First-principles data

r2SCAN gives hexagonal RhCu3Ga3 (0001) in No. 176 (6.2 Å film) a mean distance to the nearest neighbour of 2.552 Å, a distance between the film's outermost nuclei of 4.517 Å and a shortest distance between two atoms of 2.541 Å.
vdW-DF2 gives the neutral Bi vacancy in rhombohedral Mg2GaBiO6 in No. 146 (40-atom cell) a net spin moment of the cell of 5 μB and a largest spin moment on one atom of 0.743 μB.
PBEsol+DMFT gives tetragonal VRu2Ga in No. 131 a largest lasting moment of a d shell in the paramagnet of 0.149 μB, a largest instantaneous moment of a d shell of 1.771 μB and a mass enhancement of the quasiparticles of 1.201.
MACE-MPA-0 (machine-learned potential) gives a neutral Ge-on-Ca antisite in Ca3Ru4Ge4 in I-43m (44-atom cell, from the pure elements) a formation energy of 1.91 eV.
When InNbO4 (P2/c) is measured, the volume is 11.96 Å³/atom (diffraction). PBEsol gives monoclinic indium niobate a volume of 12.0 Å³/atom.
HSE06 gives the neutral Al vacancy (site 1 of 2) in tetragonal Ga2Al4P3Sb3 in No. 115 (24-atom cell) (remark: doubtful: the moment doesn't fit the electron count, so bands are partly filled on this k-mesh) a calculated gap between filled and empty levels of 0.000 eV, a net spin moment of the cell of 1.75 μB and a largest spin moment on one atom of 0.217 μB.
r2SCAN gives the (100) surface of Rh4Ni3Ge in I4/mmm (5.7 Å film) (remark: doubtful) a surface energy of 2.08 J/m2.
v2-sregTM gives tetragonal Zr2InGa2 in No. 127 a density of states within about 0.4 eV of the Fermi level of 0.476 states/eV per atom.
r2SCAN predicts that monoclinic ordered Al1.5In0.5O3 in No. 12 has a formation energy of -2.76 eV/atom.
r2SCAN gives Ga2Al2AsSb3 in Pm a lattice constant a of 8.550 Å, a lattice constant b of 4.272 Å and a lattice constant c of 12.05 Å.
r2SCAN predicts that hexagonal MoRu4Co (11-20) in No. 187 (6.7 Å film) has a net magnetic moment of 0.61 μB/atom.
PBEsol gives monoclinic Y3FeAg in No. 11 a density of states within about 0.2 eV of the Fermi level of 1.151 states/eV per atom, a shear modulus (Hill average) of 16.32 GPa, a Young's modulus (Hill average) of 44.99 GPa, a Poisson's ratio (Hill average) of 0.379, a longitudinal speed of sound in a polycrystal of 3.722 km/s and a transverse speed of sound in a polycrystal of 1.645 km/s.